Simulation summary

[r2SCAN] Y2NiB10 (Pbam): energy of formation = -0.58 eV per atom
[r²SCAN+U] TbCrO4 (I41/amd): volume = 13.3 Å³ per atom [lab value: volume = 13.44 Å³/atom (diffraction)]
[derived from AMSET without the carriers' screening of phonons (r²SCAN's bands fitted to HSE06's, with spin-orbit coupling), and from the phonons' Boltzmann equation (r²SCAN)] Ga2AlN3 (Cmc21), temperature: 600, bands: hse06, carriers: holes, doping: 19: peak figure of merit with holes at 600 K for the lattice scaled from 300 K = 0.0116
[r2SCAN] Mg4CdSe5 (#36), temperature: 300: lattice thermal conductivity along c at 300 K by the Boltzmann equation in r2SCAN = 7.82 W/(m K), rise in the lattice thermal conductivity in r2SCAN at 300 K with one isotope of each element = 3.97 %
[r2SCAN] TiPdSi (#62): mean absorption of a small sphere in water from 400 to 700 nm = 15.0 μm² per μm³
[r2SCAN] Ni5Zn2Sb (Cmmm): mean ε2 of the transitions between bands from 800 to 2500 nm = 50.6, mean absorption of a small sphere in water from 700 to 1350 nm = 4.7 μm² per μm³, mean absorption of a small sphere in water from 400 to 700 nm = 22.2 μm² per μm³
[r²SCAN with the gap of HSE06, with independent particles] Sr6Nb2O11 (#1): highest principal long-wave refractive index = 1.94, energy of the single oscillator that stands for its dispersion = 9.3 eV
[r²SCAN+rVV10] Pb3SnTe4 (#221): density = 7.72 g/cm³, energy above competing phases = 5 meV/atom, cohesive energy = 3.28 eV/atom
[r2SCAN] TiSnS2 (#166): volume = 21.2 Å³ per atom
[r²SCAN+rVV10] orthorhombic PdS2(001) surface: surface energy = 0.23 J/m²
[r2SCAN] Y4PtZn(211) surface (#216): surface energy = 1.18 J/m²
[r²SCAN+rVV10] Sr2SiS4 (#11): bulk modulus = 42 GPa
[r2SCAN] PrZnGa3 (I-4m2) (remark: 4f levels left out): computed band gap = 0.00 eV
[HSE06] Ba5Ga6O14 (#36): computed least direct gap = 4.66 eV, density = 5.42 g/cm³, energy above competing phases = 44 meV/atom
[r²SCAN+rVV10] PdPb2 (#140): plasma frequency along a = 5.80 eV, plasma frequency along b = 5.80 eV, plasma frequency along c = 5.49 eV, highest plasma frequency of any direction = 5.80 eV
[r²SCAN with the coupling to phonons] Ni7Sn8 (#10): Sommerfeld coefficient γ in r2SCAN = 16.18 mJ/(mol K²)